| formula | space group | case | theory | result | observed |
|---|---|---|---|---|---|
| NaAu9Zn3 | No. 12 | (001) surface | r²SCAN | meta-GGA (r2SCAN) adsorption energy for *H 0.111 eV; CO adsorption energy (r2SCAN) -0.41 eV; difference in adsorption energy (H minus CO) at the r2SCAN level 0.52 eV | - |
| Sr2Pt4SbAs2 | I-4m2 | - | r²SCAN | theoretical density 10.30 g/cm3; energy above the convex hull of competing phases 54 meV atom⁻¹; crystal binding energy relative to isolated atoms 4.70 eV/atom; total DOS at the Fermi energy 0.51 per eV per atom | - |
| MgNi2Sb | Fm-3m | - | DFT-LDA | cell volume per atom 13.7 A^3/atom | volume = 13.84 Å³/atom (diffraction) |
| CdIn4Sb4Se | No. 160 | - | r²SCAN+rVV10 | theoretical density 5.62 g/cm3; energy above the convex hull of competing phases 20 meV atom⁻¹; crystal binding energy relative to isolated atoms 2.85 eV/atom | - |